DFT results

| compound | space group | case | experiment | theory | result |
|---|---|---|---|---|---|
| FePt2Ni | C2/m | - | - | PBEsol+SOC | density of electronic states g(E) within roughly 0.4 eV on either side of the Fermi level 1.108 states/eV per atom; maximum atom-resolved spin moment 2.924 μ_B; largest orbital moment magnitude on any atom 0.066 μ_B |
| Ti3Nb2Zn | Cmmm | - | - | HSE06 | density of electronic states g(E) within roughly 0.2 eV on either side of the Fermi level 0.985 states/eV per atom |
| RbScTe2 | P63/mmc | +1.6% (0001) biaxial strain, out-of-plane dimension fixed | - | PBEsol | calculated Eg^dir 1.363 eV |
| HfAsP | P4/nmm | - | - | LDA | density of electronic states g(E) within roughly 0.2 eV on either side of the Fermi level 0.345 states/eV per atom |
| LaGa2Si2 | P-3m1 | - | - | r2SCAN | mean atomic volume 21.8 A^3/atom |
| Cs2PbBr6 | Fm-3m | - | - | r2SCAN | formation energy per atom -1.44 eV/atom |
| chalcopyrite CuGaSe2 | - | - | volume 21.76 Å³/atom (293 K, diffraction) | r2SCAN | mean atomic volume 21.8 A^3/atom |
| La2Rh4NiPtB2 | I4/mmm | - | - | LDA | calculated band-gap energy 0.00 eV |